compound	symmetry	case	observed	method	remark	result
In2AlP2As	P3m1	Zn substituting for In (site 1 of 4), 1 in 16	-	r2SCAN meta-GGA	-	cell parameter a 4.092 Å; cell parameter along the c axis 20.26 Å; average distance from the dopant site to its 4 nearest neighbors 2.418 Å; change in average atomic volume -1.129 %
Th2N2Se	No. 164	-	a = 4.029, c = 7.156 Å (X-ray diffraction), density 9.43 g/cm³ (Ce2O2S type, X-ray density, X-ray diffraction)	HSE06 hybrid DFT	-	cell parameter a 4.025 Å; cell parameter along the c axis 7.165 Å; crystallographic density Dx 9.434 g cm⁻³; average nearest-neighbour interatomic distance 2.515 Å; minimum interatomic distance 2.356 Å
NbV2Sn2S10	No. 164	-	-	r2SCAN+D3(BJ)	-	cell parameter a 3.467 Å; cell parameter along the c axis 29.00 Å
Ti10Sn7	No. 162	Zr on the Ti site (14-fold site), on 1 of 20 sublattice sites	-	r2SCAN meta-GGA	-	cell parameter a 8.221 Å; cell parameter along the c axis 5.605 Å; average distance from the dopant site to its 14 nearest neighbors 3.088 Å; change in average atomic volume 1.040 %
Ca2BiAs	P4/mmm	-	-	r2SCAN meta-GGA	-	cell parameter a 3.586 Å; cell parameter along the c axis 8.413 Å
Ba4PBiO	No. 107	Sb on the Bi site, on 1 of 5 sublattice sites	-	r2SCAN meta-GGA	-	cell parameter a 5.175 Å; cell parameter along the c axis 18.34 Å; average distance from the dopant site to its 9 nearest neighbors 3.714 Å; change in average atomic volume -0.314 %
TlCuHfS3	No. 63	Br on the S site (3-fold site), on 1 of 18 sublattice sites	-	r2SCAN meta-GGA	-	cell parameter a 3.709 Å; unit-cell edge length b 14.32 Å; cell parameter along the c axis 9.785 Å; average distance from the dopant site to its 3 nearest neighbors 2.763 Å; change in average atomic volume 0.921 %
Sb2Te3 (antimony(III) telluride)	No. 164	-	Sb2Te3 (R-3m): density 6.5 g/cm³ (300 K)	r2SCAN+D3(BJ)	-	cell parameter a 4.264 Å; cell parameter along the c axis 10.59 Å; crystallographic density Dx 6.241 g cm⁻³; average nearest-neighbour interatomic distance 3.027 Å; average distance from Sb to its 6 nearest neighbors 3.077 Å
WMo3S6Te2	No. 156	Fe on the Mo site (site 3 of 3), with 8.33% iron	-	r2SCAN+rVV10	-	cell parameter a 3.263 Å; cell parameter along the c axis 25.75 Å; average distance from the dopant site to its 6 nearest neighbors 2.377 Å; change in average atomic volume -0.132 %
Ca4PdAg	No. 124	Zn on the Pd site, on 1 of 4 sublattice sites	-	r2SCAN meta-GGA	-	cell parameter a 7.336 Å; cell parameter along the c axis 6.631 Å; average distance from the dopant site to its 10 nearest neighbors 3.183 Å; change in average atomic volume 1.141 %
YCr4Cu3O12	No. 204	-	-	r2SCAN meta-GGA	doubtful	cell parameter a 7.244 Å
CaCu2P2	I4/mmm	-	-	r2SCAN meta-GGA	-	cell parameter a 3.997 Å; cell parameter along the c axis 9.729 Å
HfNbSn2S8	No. 156	Br on the S site (site 7 of 8), on 1 of 24 sublattice sites	-	r2SCAN+D3(BJ)	-	cell parameter a 3.606 Å; cell parameter along the c axis 23.87 Å; average distance from the dopant site to its 3 nearest neighbors 2.843 Å; change in average atomic volume 1.355 %
In8As7Sb	No. 146	Si on the As site (site 3 of 3), on 1 of 14 sublattice sites	-	r2SCAN meta-GGA	-	cell parameter a 10.70 Å; cell parameter along the c axis 12.90 Å; average distance from the dopant site to its 4 nearest neighbors 2.650 Å; change in average atomic volume -0.637 %
HfZr3NbN5	No. 160	-	-	r2SCAN meta-GGA	-	cell parameter a 3.211 Å; cell parameter along the c axis 39.26 Å
CrIr3	Pmmn	-	-	r2SCAN meta-GGA	-	cell parameter a 4.266 Å; unit-cell edge length b 5.399 Å; cell parameter along the c axis 4.687 Å; crystallographic density Dx 19.34 g cm⁻³; average nearest-neighbour interatomic distance 2.632 Å; minimum interatomic distance 2.627 Å
AgCu2I4	P-42m	-	-	r2SCAN meta-GGA	-	cell parameter a 5.985 Å; cell parameter along the c axis 6.365 Å
Sc4PtPd2Zn	No. 166	Hf on the Sc site (14-fold site), on 1 of 16 sublattice sites	-	r2SCAN meta-GGA	-	cell parameter a 4.663 Å; cell parameter along the c axis 22.96 Å; average distance from the dopant site to its 14 nearest neighbors 3.036 Å; change in average atomic volume 0.200 %
In2F3	No. 2	Cl on the F site (site 3 of 3), on 1 of 18 sublattice sites	-	DFT (PBEsol)	-	cell parameter a 4.663 Å; unit-cell edge length b 5.827 Å; cell parameter along the c axis 7.644 Å; average distance from the dopant site to its 5 nearest neighbors 2.832 Å; change in average atomic volume 3.133 %
PdRh2Se4	No. 227	Ru on the Rh site, with 12.5% ruthenium	-	r2SCAN meta-GGA	-	cell parameter a 10.40 Å; average distance from the dopant site to its 6 nearest neighbors 2.480 Å; change in average atomic volume -0.099 %
rocksalt indium monotelluride	-	S on the Te site, on 1 of 16 sublattice sites	-	r2SCAN meta-GGA	-	cell parameter a 6.199 Å; average distance from the dopant site to its 6 nearest neighbors 2.947 Å; change in average atomic volume -1.516 %
InAl2N3	No. 146	Cd on the Al site (site 2 of 2), on 1 of 8 sublattice sites	-	r2SCAN meta-GGA	-	cell parameter a 5.641 Å; cell parameter along the c axis 16.26 Å; average distance from the dopant site to its 4 nearest neighbors 2.190 Å; change in average atomic volume 3.607 %
NiTe (nickel(II) telluride)	No. 160	P on the Te site, on 1 of 15 sublattice sites	-	r2SCAN meta-GGA	-	cell parameter a 10.39 Å; cell parameter along the c axis 3.588 Å; average distance from the dopant site to its 5 nearest neighbors 2.313 Å; change in average atomic volume -2.042 %
Sr2CaAu	No. 63	Y on the Ca site, on 1 of 6 sublattice sites	-	r2SCAN meta-GGA	-	cell parameter a 4.199 Å; unit-cell edge length b 13.91 Å; cell parameter along the c axis 10.52 Å; average distance from the dopant site to its 2 nearest neighbors 2.867 Å; change in average atomic volume -0.712 %